At the AM05 level, C₄TaTi₂V₃ (space group P-3m1, No. 164) (under an applied pressure of 8 GPa) shows a magnetic moment per atom of 0.16 μB/atom. According to hybrid DFT (HSE06), C₂CrLa (space group Amm2, No. 38) (remark: doubtful: it includes the strain energy of another functional's geometry) has a heat of formation of -0.04 eV/atom. According to PET-MAD-S 1.6+D3(BJ) (machine-learned potential), AgAlO2 (space group Pna21) (+1% uniaxial strain along [010]) has a strain energy of 0.414 meV atom⁻¹ and a σ_uniaxial (tensile > 0) of 1.035 GPa. At the DFT (LDA) level, hexagonal cadmium(II) telluride ((10-10) in-plane biaxial strain of +1.6%) shows an orientationally averaged effective hole mass (harmonic average) of 0.144 m₀, a strain energy of 3.315 meV atom⁻¹ and a direction-averaged in-plane stress σ_ip (positive for tension) of 1.075 GPa. Experimentally, unstrained CdTe (F-43m) has a hole mass of 0.72 mₑ (of the heavy hole). At the DFT (r2SCAN) level, Ca₂InLaSi (space group I4mm, No. 107) shows an average volume per atom of 29.7 Å^3/atom. According to DFT (r2SCAN), chalcopyrite CuBSe2 (space group I-42d) (-0.5% biaxial strain in the (100) plane) has a calculated band gap E_g of 1.69 eV. At the optB88-vdW level, Cr₃Ge₂V₃ (space group R32, No. 155) ((0001) in-plane biaxial strain of -1.6%) shows a N(E) within ~0.2 eV of E_F of 0.495 states/eV per atom. According to DFT (r2SCAN), LiMgPtSb (space group F-43m, No. 216) has a heat of formation of -0.66 eV/atom. According to EAM (force field), Cu₈Fe (space group I4/mmm, No. 139) (remark: without LO-TO splitting) has a highest-frequency Γ mode without LO–TO splitting of 245 cm⁻¹. According to HSEsol, HgPb₄SeTe₄ (space group I4mm, No. 107) has a calculated band gap E_g of 0.00 eV. According to HSE03, Rh₃Ti (space group Pm-3m, No. 221) has a N(E) within ~0.2 eV of E_F of 0.638 states/eV per atom and a Fermi-surface average of v_F of 5.427 10⁵ m/s. At the N12 level, CdHg₄Se₅ (space group I-4, No. 82) shows a heat of formation of -0.25 eV/atom. At the DFT (PBEsol) level, Al₅As₃N₇P (space group P3m1, No. 156) shows an average volume per atom of 13.9 Å^3/atom. According to rVV10, C₈H₈OS₂ (space group P-1, No. 2) ((001) in-plane biaxial strain of +0.5%) has an average volume per atom of 10.3 Å^3/atom. When unstrained C8H8OS2 (P-1) is measured, the volume is 10.56 Å³/atom (123 K, diffraction). According to PET-MAD-S 1.6 (machine-learned potential), CuMg₈Pd₂Pt₄Zn (space group P2/m, No. 10) has a Hill-averaged shear modulus G_H of 25.32 GPa, a Young's modulus E in the Hill approximation of 69.76 GPa, a VRH Poisson's ratio of 0.378, a speed of sound (longitudinal, polycrystalline) of 3.838 km/s, a transverse elastic wave velocity in the polycrystal of 1.702 km/s and an elastic-constant Debye temperature T_D of 228.7 K. At the DFT (PBEsol) level, Al₄NiPt₄Ru (space group Amm2, No. 38) shows a magnetic moment per atom of 0.02 μB/atom. According to vdW-DF2, Cl₆Mn₂Pb (space group P-31m, No. 162) (+2% [0001] uniaxial strain) has a calculated band gap E_g of 1.47 eV. According to hybrid DFT (HSE06), Al₃Pd₂U (space group P6/mmm, No. 191) (remark: not the ground state) has an average volume per atom of 17.8 Å^3/atom. According to DFT (PBEsol), InO₂Y (space group Pmmm, No. 47) has a N(E) within ~0.4 eV of E_F of 0.171 states/eV per atom. According to MGGAC, Ti3Cr5 (space group Cmmm) has a N(E) within ~0.2 eV of E_F of 1.518 states/eV per atom. According to BEEF-vdW, LaO₆PtSb (space group P312, No. 149) has a calculated band gap E_g of 2.26 eV. According to DFT (PBEsol), H₃Ru (space group Pm-3m, No. 221) has a N(E) within ~0.2 eV of E_F of 0.338 states/eV per atom, a Fermi-surface average of v_F of 5.960 10⁵ m/s, a Hill-averaged shear modulus G_H of 115.8 GPa, a Young's modulus E in the Hill approximation of 300.4 GPa, an elastic constant C11 of 523.5 GPa and an elastic constant C12 of 107.8 GPa. At the DFT (PBEsol) level, FeSi-type GeRu shows a speed of sound (longitudinal, polycrystalline) of 5.535 km/s, a transverse elastic wave velocity in the polycrystal of 2.917 km/s and an elastic-constant Debye temperature T_D of 402.0 K. At the rVV10 level, Nb₂Re₂S₇Te (space group Pm, No. 6) (+0.5% [010] uniaxial strain) shows an orientationally averaged effective hole mass (harmonic average) of 1.052 m₀, a strain energy of 0.263 meV atom⁻¹ and a σ_uniaxial (tensile > 0) of 0.835 GPa.